Simulation summary

Q: What does r2SCAN give for V2Ni4Cu3 in C2/m (remark: the magnetic order is undecided)?
A: The max. atomic moment is 0.31 μB, the J_s is 0.00 T, the Fermi-level spin polarization magnitude is 0.00 % and the energy of the lowest non-ferromagnetic order relative to the ferromagnetic state is -1 meV per magnetic atom.

Task: estimate the r2SCAN result for the (210) surface of HfNi4Si2 in P42/mnm (no spin).
Answer: E_vac − E_F 4.35 eV

Q: What does r2SCAN+rVV10 give for HfSb2(111) surface in P4/nmm?
A: The E_surf is 0.78 J/m2.

Task: estimate the r2SCAN result for CoIr2(10-10) surface in P6_3/mmc.
Answer: E_surf 2.52 J/m2

Task: estimate the r2SCAN+U+rVV10 result for Hg2Co12Si16O41Cl8 in Cm.
Answer: mean atomic volume 13.6 A^3/atom

Task: estimate the r2SCAN result for BiSc2GaAl4O12 in Pmmn (no spin).
Answer: mean atomic volume 9.7 A^3/atom

Task: estimate the r2SCAN result for Pt7Si2Bi in I4/mmm.
Answer: shear modulus of elasticity 52 GPa and elastic modulus 145 GPa

Task: estimate the DD-r2SCANH with spin-orbit coupling result for Cd3BeSe4 in P-43m.
Answer: DD-r2SCANH minimum direct gap minus fundamental gap 0.00 eV

Q: What does r2SCAN give for Tl8Al4Si2Te3Se11 in P1?
A: The mean atomic volume is 31.2 A^3/atom.

Q: What does r2SCAN give for Tl23Cd(P2O7)6 in R3?
A: The total magnetic moment per atom is 0.00 μ_B/atom.

Q: What does r2SCAN give for Ti2TcFe in P4/mmm?
A: The average energy of a set of vacancies is 2.40 eV.

Q: What does LAK give for Mg12Be12Al3Si22P47 in P1?
A: The signed distance to the hull of all other phases (positive above) is 97 meV atom⁻¹.

Task: estimate the a search for surface states (r2SCAN) result for ordered BeTe0.25Se0.75 in Pmn2_1 (face: (1 0 0), atoms: as cut).
Answer: calculated energy range of the band gap covered by surface states 0.81 eV, calculated band gap narrowing due to occupied surface states 0.00 eV and calculated intrusion of empty surface bands into the bulk gap 0.81 eV

Task: estimate the PBEsol result for BaPd2Pt6HgSi8 in P1.
Answer: bulk modulus B 136 GPa

Task: estimate the r2SCAN result for K2Si4O9 in P-1.
Answer: theoretical density 2.12 g/cm^3, signed distance to the hull of all other phases (positive above) 21 meV atom⁻¹ and E_coh per atom 5.88 eV/atom
Experimentally, K2Si4O9 (phase not stated) has a density of 2.335 g/cm³.

Q: What does HSE06 with spin-orbit coupling give for Li2PbGeS4 in I-42m?
A: The calculated E_g is 2.14 eV.
Experiment gives it a band gap of 2.41 eV.